We ran DFT-LDA on TiMoS2Te2 (P-6m2) and found that its cell volume per atom is 20 Å³/atom. When orthorhombic W2MoCo3 (Pmm2) is calculated with HSE, the cell volume per atom is 13 Å³/atom. When monoclinic MgGaF5 (C2/c) (-3.6% (100) biaxial strain) is calculated with HSE, the cell volume per atom is 11 Å³/atom. We ran MACE-MPA-0 (machine-learned potential) on orthorhombic MnCoBi3 (Cmmm) and found that its cell volume per atom is 24 Å³/atom. We ran mBEEF on tetragonal Pd5Sn2 (P4/mmm) and found that its cell volume per atom is 17 Å³/atom. We ran r²SCAN on Zr6FeGaSn (P-6) (-1% biaxial strain in the (0001) plane) and found that its cell volume per atom is 20 Å³/atom. When monoclinic PdNb2Se6 (C2/m) (-0.75% (100) biaxial strain) is calculated with r2SCAN+D3(BJ), the cell volume per atom is 22 Å³/atom. We ran optB86b-vdW on hexagonal USn (P63/mmc) and found that its cell volume per atom is 28 Å³/atom. When tetragonal Ga4AsSb3 (I-42m) is calculated with optB88-vdW, the cell volume per atom is 28 Å³/atom. When vacancy-ordered double perovskite Rb2SeBr6 is calculated with PET-MAD-S 1.6 (machine-learned potential), the cell volume per atom is 33 Å³/atom. When trigonal PdNi4Cu4In3 (P3m1) (under 6 GPa) is calculated with PET-OMat-S (machine-learned potential), the cell volume per atom is 13 Å³/atom. When ZnN (F-43m) is calculated with GGA-PBEsol, the cell volume per atom is 12 Å³/atom. We ran HSE on monoclinic europium dicarbide (C2/c) and found that its cell volume per atom is 18 Å³/atom. We ran PET-MAD-S 1.6 (machine-learned potential) on hexagonal Ti4GaSn (P-6m2) and found that its cell volume per atom is 17 Å³/atom. We ran MACE-MPA-0 (machine-learned potential) on tetragonal CaCu2Se4 (I41/a) (under 1 GPa) and found that its cell volume per atom is 23 Å³/atom. We ran r²SCAN on triclinic Mg2ZnCdO4 (P1) (chemically ordered, P1) and found that its cell volume per atom is 10 Å³/atom. When rhombohedral CdZn3S2Te2 (R3m) is calculated with vdW-DF-cx, the cell volume per atom is 25 Å³/atom. We ran PET-OMAD-S+D3(BJ) (machine-learned potential) on orthorhombic LaInHgS3 (Cmcm) and found that its cell volume per atom is 25 Å³/atom. We ran r²SCAN on orthorhombic Ba3SiSe (Imma) and found that its cell volume per atom is 44 Å³/atom. When Sr3SiH2 (Cmcm) is calculated with HSE, the cell volume per atom is 25 Å³/atom. We ran MS1 on rhombohedral tristrontium aluminate (R-3c) and found that its cell volume per atom is 16 Å³/atom. When tetragonal SrMoPO2 (P4/mmm) (under 12 GPa) is calculated with PET-MAD-S 1.6 (machine-learned potential), the cell volume per atom is 15 Å³/atom. When orthorhombic Ru3Ir (Pmm2) is calculated with MACE-MPA-0 (machine-learned potential), the cell volume per atom is 14 Å³/atom. When cubic caesium manganese chloride (+3% (001) biaxial strain) is calculated with GGA-PBEsol, the cell volume per atom is 26 Å³/atom. When unstrained CsMnCl3 (R3m) is measured, the volume is 28.11 Å³/atom (diffraction). We ran r2SCAN+D4+SOC on monoclinic C2As2O6S2 (C2/c) (under 6 GPa) and found that its cell volume per atom is 13 Å³/atom. When MnGaNO (Pca21) is calculated with MACE-MPA-0 (machine-learned potential) (remark: not the ground state), the cell volume per atom is 13 Å³/atom. When monoclinic AlGaSSe2 (Cm) (Cm chemical order, 71% hetero-pairs) is calculated with HSE, the cell volume per atom is 25 Å³/atom. We ran PET-OMat-S (machine-learned potential) on Re3Cr2 (P4/mmm) and found that its cell volume per atom is 14 Å³/atom. When tetragonal Co2CuIn2 (I4/mmm) is calculated with GGA-PBEsol, the cell volume per atom is 15 Å³/atom. When alpha-trilithium nitride (-1% (0001) biaxial strain) is calculated with DFT-LDA, the cell volume per atom is 11 Å³/atom. As measured, unstrained Li3N (P6/mmm) has a volume of 11.36 Å³/atom (diffraction). When monoclinic HfZrTi2O8 (Cm) (-2.4% (001) biaxial strain) is calculated with r²SCAN, the cell volume per atom is 13 Å³/atom. When rhombohedral SrCaSSe (R3m) is calculated with B1WC, the cell volume per atom is 26 Å³/atom.